According to r2SCAN+rVV10, SrCu<sub>2</sub> [P6/mmm, No. 191] has a V/N of 21.6 Å^3/atom.

According to r2SCAN+rVV10, NbO<sub>2</sub>Cl [P2<sub>1</sub>/m, No. 11] has a V/N of 15.9 Å^3/atom.

According to r²SCAN, KAlGe [P4/nmm, No. 129] has a V/N of 25.4 Å^3/atom.

At the r²SCAN level, Ca3In2N4 [C2/m] shows a V/N of 15.4 Å^3/atom.

According to r²SCAN, ScGaF<sub>6</sub> [R-3, No. 148] has a V/N of 13.4 Å^3/atom.

According to r²SCAN, MgAlCH [P6<sub>3</sub>mc, No. 186] has a V/N of 11.1 Å^3/atom.

According to r2SCAN+rVV10, SbBr<sub>3</sub> [R-3, No. 148] has a V/N of 35.4 Å^3/atom. Experiment gives SbBr3 (P212121) a volume of 34.39 Å³/atom (diffraction).

According to HSE06+D3, HfNCl [Pmmn, No. 59] has a V/N of 18.7 Å^3/atom.